formula; symmetry; system; expt.; functional; remark; result
BrCl; Cmcm, No. 63; -; -; rev-vdW-DF2; -; magnetic moment per atom 0.00 μB/atom
lanthanum sulfide La2S3; Cmc21, No. 36; -; La2S3 (Pnma): volume 25.78 Å³/atom (diffraction); r²SCAN+rVV10; -; atomic volume 25.4 Å³ per atom
Sr2CrMoO6; Fm-3m; transition: Curie; Curie temperature 473 K (B-site ordered perovskite); PBE linear response, Monte Carlo; -; T_C (linear response) 482 K
cubic K2MnF6; -; -; -; r²SCAN; -; ΔE_f -3.00 eV per atom
orthorhombic HoRhO3; -; -; -; PBE; 4f moments left out; magnetic moment per atom 0.00 μB/atom
intermetallic Gd4Ni3Ru3Ga2; R-3m, No. 166; -; -; r²SCAN; the magnetic order is undecided; magnetic moment per atom 2.25 μB/atom
Fe8Si3O16; Pm, No. 6; -; -; r²SCAN+U; -; magnetic moment per atom 0.96 μB/atom
thortveitite-type In2Ge2O7; -; -; -; r²SCAN; -; "modulus of rigidity 53.8 GPa; tensile modulus 144 GPa"